formula; space group; system; theory; remark; result; expt.
LiAu; P4/nmm; 2 + 2 superlattice; HSE06 hybrid DFT; -; calculated bandgap energy 0.00 eV; -
germanium disulfide (GeS2); #14; using the SiS2 cell parameters; rVV10; -; calculated smallest valence-to-conduction band gap at the same k-point 1.968 eV; -
Sr2SeTe; P4/mmm; -; r2SCAN meta-GGA; -; volume per atom 34.5 A^3/atom; -
ScPd2Cu; I4/mmm; -; r2SCAN meta-GGA; -; ρλ product along [001] 9.600 10⁻¹⁶ Ω m²; -
IrAuSn4; P4/mmm; -; HSE06 hybrid DFT; -; DOS within ~0.4 eV of EF 0.351 states/eV per atom; -
15R-zinc sulphide; -; [11-20] axis strained uniaxially by +3.6%; DFT (PBEsol); -; "lowest ω_opt(Γ) (< 0 if imaginary) 47.10 cm⁻¹; direction-averaged optical dielectric constant 6.059; n_avg (long-wavelength limit, mean over directions) 2.462"; "unstrained ZnS (phase not stated): refractive index 2.36 (at 600 nm); unstrained ZnS (zincblende, F-43m): electronic permittivity 5"
Be2STe; I-42d; +3.6% biaxial strain in the (001) plane; GAM; -; ε(0) 9.2; -
ordered Ge0.5Si4.5C; #25; -; HSE06 hybrid DFT; -; lowest ω_opt(Γ) (< 0 if imaginary) 87.28 cm⁻¹; -
GaAl2P2As; #44; -; LAK; -; volume per atom 21.8 A^3/atom; -
SnPbSi2O8; #35; -; DFT-LDA; -; volume per atom 10.1 A^3/atom; -
Sn2Ge3Se6; C2; -; PET-MAD-S 1.6 (machine-learned potential); -; lowest ω_opt(Γ) (< 0 if imaginary) -69.06 cm⁻¹; -
CaBi2HfO6; R3; at 6 GPa; r2SCAN meta-GGA; without LO-TO splitting; highest-frequency Γ mode without LO–TO splitting 686 cm⁻¹; -
Ru3Ga; #225; -; r2SCAN meta-GGA; -; lowest ω_opt(Γ) (< 0 if imaginary) 163.9 cm⁻¹; -
In3P2N; #119; -; DFT (PBEsol); without LO-TO splitting; highest-frequency Γ mode without LO–TO splitting 416 cm⁻¹; -
bismuth telluride (Bi2Te3); #160; -; rVV10; -; relative energy vs. the R-3m polymorph 16.82 meV atom⁻¹; -
tantalum disilicide (TaSi2); #70; -; HSE06 hybrid DFT; without LO-TO splitting; highest-frequency Γ mode without LO–TO splitting 453 cm⁻¹; -
LuRhPtAu; #47; using the ScRhPtAu cell parameters; DFT (PBEsol); -; "DOS within ~0.2 eV of EF 0.741 states/eV per atom; mean Fermi speed 3.495 10⁵ m/s"; -
Pb2MnTeO6; #225; -; HSE06 hybrid DFT; not the ground state; E_f -1.23 eV per atom; -
kesterite Cu2CdGeSe4; I-4; -; r2SCANh; -; volume per atom 23.1 A^3/atom; -
NaFeO6I; #149; -; MACE-MPA-0+D3(BJ) (machine-learned potential); -; "Hill-averaged shear modulus GH 37.51 GPa; Hill-averaged Young's modulus 96.08 GPa; elastic stiffness constant C11 209.4 GPa; elastic stiffness constant C12 86.76 GPa; elastic stiffness constant C13 27.91 GPa; elastic stiffness constant C33 71.50 GPa"; -
thorium(IV) nitride (Th3N4); #166; -; r2SCAN meta-GGA; -; volume per atom 17.0 A^3/atom; volume 16.94 Å³/atom (diffraction)
MnIrCoGe; F-43m; at 12 GPa; r2SCAN-L; -; volume per atom 12.5 A^3/atom; -
Sr4ZnCdBi4; Cm; +3.6% biaxial strain in the (001) plane, other dimensions held; PBE0; -; "E(ε) − E(0) 22.82 meV atom⁻¹; mean in-plane stress (negative in compression) 2.663 GPa"; -
AgCu5; #123; -; WC; without LO-TO splitting; highest-frequency Γ mode without LO–TO splitting 282 cm⁻¹; -